Computed values

MgGeN₂ [R3m], (112̄0) surface plane, 8.0 Å film by HSE06@PBE => computed smallest direct gap 1.881 eV [observed: MgGeN2 (Pna21): band gap 4.28 eV (film, optical transmittance)]
zinc-blende BeS by HSE06@PBE => computed smallest direct gap 6.878 eV